Simulation summary

1. ordered PtGe0.25Si0.75 (Pm, #6): WC (remark: doubtful: the average over energy may be far from the value at the Fermi level itself, and can even change the other way) density of states N(E) averaged over approximately E_F ± 0.4 eV 0.263 states/eV per atom
2. TaWMoSi6 (Cm), neutral W-on-Si antisite (next to 2 Mo, 5 Si and 3 Ta), 27-atom cell: PBEsol density of states N(E) averaged over approximately E_F ± 0.4 eV 0.250 states/eV per atom
3. HfTiN (Cmmm, #65), neutral N vacancy (VN) (next to 2 Hf and 4 Ti), 24-atom cell: PBEsol density of states N(E) averaged over approximately E_F ± 0.4 eV 0.575 states/eV per atom
4. fcc La (Fm-3m), Cd substituting for La, 1 in 27: r2SCAN+SOC density of states N(E) averaged over approximately E_F ± 0.4 eV 1.562 states/eV per atom
5. ordered HfSe1.5Te0.5 (P3m1, #156): rSCAN density of states N(E) averaged over approximately E_F ± 0.4 eV 0.135 states/eV per atom
6. WCrB8 (C2/m, #12), C incorporated on the B sublattice (CB) (site 2 of 4), 12.5% C: LDA density of states N(E) averaged over approximately E_F ± 0.4 eV 0.197 states/eV per atom
7. Si2CGe (R3m, #160), neutral interstitial O atom (O(i)), 28-atom cell: PBE+D3 density of states N(E) averaged over approximately E_F ± 0.4 eV 0.100 states/eV per atom
8. ordered TiSi0.75Ge0.25 (Fmmm, #69): vdW-DF-cx density of states N(E) averaged over approximately E_F ± 0.4 eV 0.620 states/eV per atom
9. Si4CGe3 (Amm2, #38), As incorporated on the Ge sublattice (AsGe) (site 2 of 2), 1 in 12: TPSS density of states N(E) averaged over approximately E_F ± 0.4 eV 0.129 states/eV per atom
10. InGaBAs3 (P3m1, #156), Sn incorporated on the As sublattice (SnAs) (next to 3 B and 1 Ga), 1 in 12: r2SCAN density of states N(E) averaged over approximately E_F ± 0.4 eV 0.108 states/eV per atom
11. ordered Ta0.75Nb0.25S2 (C2/m, #12): rev-vdW-DF2 density of states N(E) averaged over approximately E_F ± 0.4 eV 0.464 states/eV per atom
12. Al2NP (R-3m, #166): PBEsol density of states N(E) averaged over approximately E_F ± 0.4 eV 0.198 states/eV per atom
13. HfZrCN (P4/mmm): AM05 density of states N(E) averaged over approximately E_F ± 0.4 eV 0.223 states/eV per atom
14. ordered W0.5Mo0.5 (Imma, #74), neutral W-on-Mo antisite defect (WMo), 36-atom cell: r2SCAN density of states N(E) averaged over approximately E_F ± 0.4 eV 0.506 states/eV per atom
15. Zr3VN4 (P4/mmm), Ta substituting for V, 1 in 4: PBE density of states N(E) averaged over approximately E_F ± 0.4 eV 0.341 states/eV per atom, DOS spin polarization near E_F -2.51 %, largest local spin magnetic moment μ_spin 1.886 μB
16. Sn2Si4C5Ge (P3m1, #156), neutral C vacancy (VC) (site 2 of 5), 36-atom cell: PBE density of states N(E) averaged over approximately E_F ± 0.4 eV 0.151 states/eV per atom
17. LaTiGe2 (Cmcm, #63), neutral Ti vacancy (VTi), 32-atom cell: PBEsol density of states N(E) averaged over approximately E_F ± 0.4 eV 0.702 states/eV per atom
18. B2 ruthenium aluminide: r2SCAN density of states N(E) averaged over approximately E_F ± 0.4 eV 0.719 states/eV per atom, G_VRH 117.2 GPa, Young's modulus (Voigt–Reuss–Hill average) 298.9 GPa, elastic constant C11 346.8 GPa, elastic constant C12 158.7 GPa, elastic constant C44 135.8 GPa [observed: shear modulus = 106 GPa (polycrystal, experimental column of Table 8), Young's modulus = 267 GPa]
19. TaMoS2Se2 (P-6m2, #187), neutral Se vacancy (VSe), 24-atom cell: optB88-vdW density of states N(E) averaged over approximately E_F ± 0.4 eV 0.478 states/eV per atom
20. Na2Au (I4/mcm, #140), Ag incorporated on the Na sublattice (AgNa), 1 in 16: PBE density of states N(E) averaged over approximately E_F ± 0.4 eV 0.285 states/eV per atom
21. PtAu (P4/mmm, #123), neutral Au vacancy (VAu), 32-atom cell: r2SCAN (remark: doubtful) density of states N(E) averaged over approximately E_F ± 0.4 eV 0.787 states/eV per atom
22. Ti6SeS5 (P-6m2, #187), Te incorporated on the S sublattice (TeS) (site 2 of 3), 5% Te: PBE (remark: doubtful: the average over energy may be far from the value at the Fermi level itself, and can even change the other way) density of states N(E) averaged over approximately E_F ± 0.4 eV 0.689 states/eV per atom
23. Ti2InC (P6_3/mmc, #194), Cd incorporated on the In sublattice (CdIn), 1 in 8: LDA density of states N(E) averaged over approximately E_F ± 0.4 eV 0.421 states/eV per atom
24. SnGeS2TeSe, isolated sheet: PBE density of states N(E) averaged over approximately E_F ± 0.4 eV 0.233 states/eV per atom, enthalpy of mixing from the two-dimensional end members SnGeS2Se2 and SnGeS2Te2 of the same structure type 9.393 meV atom⁻¹
25. Ti3Mo3Al2C4 (P3m1, #156), Mn incorporated on the Mo sublattice (MnMo) (site 1 of 3), 16.7% Mn: PBE density of states N(E) averaged over approximately E_F ± 0.4 eV 0.445 states/eV per atom, DOS spin polarization near E_F -5.26 %, net spin magnetic moment per cell 1.966 μB, largest local spin magnetic moment μ_spin 1.771 μB
26. Ti4CN (Cmmm), neutral C vacancy, 24-atom cell: PBE density of states N(E) averaged over approximately E_F ± 0.4 eV 0.645 states/eV per atom
27. Au2In3Sb (R3m, #160), Zn incorporated on the Au sublattice (ZnAu) (next to 5 In and 3 Sb), 1 in 8: PBE density of states N(E) averaged over approximately E_F ± 0.4 eV 0.351 states/eV per atom
28. Si4C3Ge (P-4m2, #115), neutral C-on-Si antisite defect (CSi) (next to 2 C), 32-atom cell: PBE density of states N(E) averaged over approximately E_F ± 0.4 eV 0.137 states/eV per atom
29. ZrSnTe4 (P-3m1): r2SCAN+rVV10 density of states N(E) averaged over approximately E_F ± 0.4 eV 0.335 states/eV per atom
30. Sr3ZrNb2O9 (P-3m1): PBE density of states N(E) averaged over approximately E_F ± 0.4 eV 0.232 states/eV per atom
31. Co4HfZrSi2Ge2 (Amm2): PBE density of states N(E) averaged over approximately E_F ± 0.4 eV 0.657 states/eV per atom, ΔE_mix vs. Cmmm Co4HfZrSi4 and Cmmm Co4HfZrGe4 3.595 meV atom⁻¹
32. In2Ga4AsSb5 (Pm, #6): r2SCAN (remark: doubtful) density of states N(E) averaged over approximately E_F ± 0.4 eV 0.045 states/eV per atom